At the hybrid DFT (HSE06) level, the In2Ti(100) surface [Cmmm, #65] (8.5 Å film) shows a calculated band gap of 0.00 eV.
According to hybrid DFT (HSE06), the Al2TiV(110) surface [P4/mmm, #123] (9.6 Å film) has a calculated band gap of 0.00 eV.
According to HISS+SOC, BaCo2N2 [I4/mcm, #140] has a calculated band gap of 0.00 eV.
According to HSEsol, a (110) slab of lithium aluminum selenide (LiAlSe2) [I-42d, #122] (6.2 Å film) has a calculated band gap of 3.28 eV. When bulk LiAlSe2 (Pna21) is measured, the band gap is 3.6 eV (powder, optical band gap).
According to DFT (r2SCAN), a (11-20) slab of strontium telluride (SrTe) [P6_3/mmc, #194] (11.5 Å film) has a calculated band gap of 2.19 eV. In experiments on bulk SrTe (Fm-3m), the smallest direct gap is 3.6 eV (optical spectroscopy).
According to HSE12, the FrLuS2(11-20) surface [P6_3/mmc, #194] (6.0 Å film) has a calculated band gap of 2.92 eV.
At the DFT (r2SCAN) level, the (010) surface of Au3Sb2 [Pbam] (12.6 Å film) shows a calculated band gap of 0.00 eV.
According to sX-LDA, the HHfN(110) surface [F-43m, #216] (5.2 Å film) has a calculated band gap of 1.73 eV.
According to hybrid DFT (HSE06), Mg3SSi [Imma, #74] (remark: doubtful: the gap is so narrow that the bands may be crossed or inverted) has a calculated band gap of 0.08 eV.
At the DFT (r2SCAN) level, the (100) surface of TlAsSe3 [P21] (19.1 Å film) shows a calculated band gap of 1.06 eV.
At the DFT (r2SCAN) level, a thin (010)-oriented layer of Cr2V3W3 (about 8 Å thick ({110} on the underlying tetragonal axes), with Nb for the outermost V) shows a calculated band gap of 0.00 eV.
At the HSE12 level, Co5FePd2 [P3m1, #156] shows a calculated band gap of 0.00 eV.